ZrSSe (P3m1, #156) by GW (G₀W₀@PBE) => calculated energy band gap 0.80 eV [lab value: ZrSSe (alloy, P-3m1): band gap = 1.32 eV (optical absorption)]
coloradoite (HgTe), on the lattice of CdTe by PBE => bulk modulus B0 37 GPa [lab value: unstrained HgTe (F-43m): bulk modulus = 42.3 GPa]
Ru4GeSi3 (R3) by r2SCAN => volume 13.3 Å³/atom
ZnGeN2 (Ima2, #46) by PET-OMat-S (machine-learned potential) => wavenumber of the lowest-lying optical phonon at the Brillouin zone centre (negative if imaginary) -168.0 cm^-1
La2Y2N3F3 (Pm, #6), -1.6% uniaxial strain along [001] by PBE => a-axis length 6.549 Å, unit-cell parameter b 3.751 Å, unit-cell edge length c 7.030 Å, density 5.342 g/cm3, average nearest-neighbour interatomic distance 2.329 Å, min. F–1NN distance 2.279 Å
In3ScAl2N6 (P31m, #157) by PET-MAD-S 1.6 (machine-learned potential) => bulk modulus B0 163 GPa
lonsdaleite (C) (P63/mmc) by PBE => bulk modulus B0 430 GPa [lab value: C (diamond, Fd-3m): bulk modulus = 444.8 GPa (single crystal, 298 K, from measured c11 and c12, Brillouin scattering)]
CrSi2 (P6422, #181), +2.4% uniaxial strain along [0001] by rSCAN => volume 11.8 Å³/atom [lab value: unstrained CrSi2 (P6422): volume = 12.02 Å³/atom (diffraction)]
ZrSiC2 (R3m, #160), +2.4% biaxial strain in the (0001) plane by PBEsol => wavenumber of the lowest-lying optical phonon at the Brillouin zone centre (negative if imaginary) 139.8 cm^-1
ordered Zr0.5Ti0.5PdSi2 (Pm, #6), +2% biaxial strain in the (100) plane, other dimensions held by r2SCAN => average nearest-neighbour interatomic distance 2.471 Å, min. Ti–1NN distance 2.593 Å, longest center-to-vertex distance in the Ti coordination polyhedron 2.767 Å
Li2CuTeS3I (Cm, #8) by GLLB-SC => harmonic average of the effective mass of holes over crystal directions 0.682 m0
orthorhombic GeSe by HSE06 => calculated lowest direct band-gap energy E_dir 1.480 eV [lab value: smallest direct gap = 1.15 eV (single crystal, room-temperature absorption)]
BaTiO3 (Pm, #6) by GW (G₀W₀@PBE) => calculated energy band gap 3.58 eV [lab value: BaTiO3 (tetragonal, P4mm): band gap = 3.26 eV (298 K)]
wurtzite MgO (P63mc) by GW (G₀W₀@PBEsol) => calculated lowest direct band-gap energy E_dir 5.694 eV [lab value: MgO (Fm-3m): band gap = 7.8 eV (direct)]
HfWTi2O8 (Imm2, #44), -2.4% uniaxial strain along [010] by PBEsol => volume 11.0 Å³/atom
ordered BaZr0.5Ti0.5O3 (P4/mmm, #123) by LAK => harmonic average of the effective mass of holes over crystal directions 1.276 m0